DFT results

PdIr [P-3m1], 4 + 4 superlattice
functional: PBE
average volume per atom: 14.9 A^3/atom

bismuth scandium oxide [R3m, rhombohedral]
functional: r2SCAN
electron effective mass: 0.48 mₑ

KLaHfTiO6 [Pmm2], 2 + 2 superlattice
functional: SevenNet-0+D3(BJ) (machine-learned potential)
E_f: -3.29 eV per atom

ordered Mg0.5Cd0.5SiAs2 [I-4, tetragonal]
functional: r2SCAN
E_f: -0.32 eV per atom

CaCl2 [Fm-3m]
functional: PBEsol
average volume per atom: 24.3 A^3/atom
lab value: CaCl2 (Pnnm): volume = 28.09 Å³/atom (diffraction)

ClF2La2Sb [P4mm, tetragonal]
functional: PBE0
calculated band-gap energy: 1.39 eV

ordered In0.5Ga0.5Te, 2D form
functional: PET-OMAD-S+D3(BJ) (machine-learned potential)
E_f: -0.10 eV per atom

Sn2S2SeTe [P3m1]
functional: rSCAN
mean density of states in a window of roughly ±0.4 eV centred on E_F: 0.218 states/eV per atom

Heusler Co2MnTi
functional: PET-OMat-S (machine-learned potential)
E_f: -0.30 eV per atom

KLaO6Sn2 [P4/mmm, tetragonal]
functional: MACE-MPA-0+D3(BJ) (machine-learned potential)
E_f: -2.39 eV per atom

CdPb3S2Se2 [R3m, rhombohedral], (2,2) superlattice
functional: PET-OMat-S (machine-learned potential)
VRH shear modulus G: 18.34 GPa
VRH-averaged elastic modulus E: 49.14 GPa
maximum zone-centre vibrational frequency of the computational cell: 218.6 1/cm
Poisson's ratio from the Hill-averaged bulk and shear moduli: 0.340
polycrystalline longitudinal elastic wave velocity v_l: 3.195 km s⁻¹
polycrystalline transverse sound velocity: 1.575 km s⁻¹

Ni3Sn2Bi2 [Cm]
functional: r2SCAN
remark: doubtful: it includes the strain energy of another functional's geometry
E_f: -0.04 eV per atom

ScNb [P-3m1], 4 + 4 superlattice
functional: PBE
mean density of states in a window of roughly ±0.4 eV centred on E_F: 1.527 states/eV per atom

ordered CuCl0.5Br0.5 [Pmc21, orthorhombic]
functional: LDA
average volume per atom: 19.6 A^3/atom

ordered In0.5Al0.5As0.5P0.5 [Pmm2, orthorhombic]
functional: PBE
electron effective mass: 0.11 mₑ

SSeSn, 2D form, bilayer, 180° twist, Se on top of S
functional: PBEsol+D3
remark: doubtful
electron affinity: 5.73 eV

Nb6InPt [Pm-3], 1 + 1 superlattice
functional: LDA
calculated band-gap energy: 0.00 eV

indium(II) selenide, 2D form, bilayer, parallel stacking, Se above a hollow site
functional: PBE+D3
electron affinity: 4.57 eV

CoGe2Ni2PdSi2 [Pmm2, orthorhombic], (2,2) superlattice
functional: r2SCAN
mean density of states in a window of roughly ±0.4 eV centred on E_F: 0.247 states/eV per atom

AgAuCs2O2 [C2/m, monoclinic], (1,1) superlattice
functional: PBEsol
remark: doubtful
harmonic mean of the directional hole effective masses: 0.570 mₑ

ordered Ta0.5Nb0.5W2 [Cmme, orthorhombic], (2,2) superlattice
functional: MACE-MPA-0 (machine-learned potential)
average volume per atom: 16.7 A^3/atom

AsCd4Cl2P [Pm, monoclinic], (2,2) superlattice
functional: PET-MAD-S 1.6 (machine-learned potential)
E_f: -0.52 eV per atom

GaSe, sheet
functional: PBE+D3(BJ)
electron affinity: 3.80 eV

CuInO2 [P3m1]
functional: PBE
average volume per atom: 14.4 A^3/atom
lab value: CuInO2 (R-3m): volume = 13.60 Å³/atom (diffraction)

CrNi2Sb2Ti [R3m, rhombohedral]
functional: r2SCAN
remark: doubtful: it includes the strain energy of another functional's geometry
E_f: -0.40 eV per atom

chalcopyrite silver aluminum disulfide
functional: PW91
average volume per atom: 21.9 A^3/atom
lab value: volume = 20.80 Å³/atom (diffraction)

BiGe2SbSe5, 2D form, bilayer, 180° twist, Se on top of Sb
functional: LDA
remark: doubtful
electron affinity: 5.04 eV

Sr2BiTaO6 [Amm2]
functional: PBEsol
remark: doubtful
electron effective mass: 1.63 mₑ

ordered In0.5Ga0.5P [P-4m2, tetragonal]
functional: PBEsol
average volume per atom: 22.7 A^3/atom

Mg3Sb2As4 [P-43m]
functional: PBEsol
E_f: -0.10 eV per atom

BiSbSeTe2, sheet, two layers, parallel, Te over Se
functional: r2SCAN+rVV10
remark: doubtful
valence band maximum below the vacuum level: 4.95 eV

AsCd2I, 2D form
functional: HSE06@PBE
calculated E_g (direct): 1.001 eV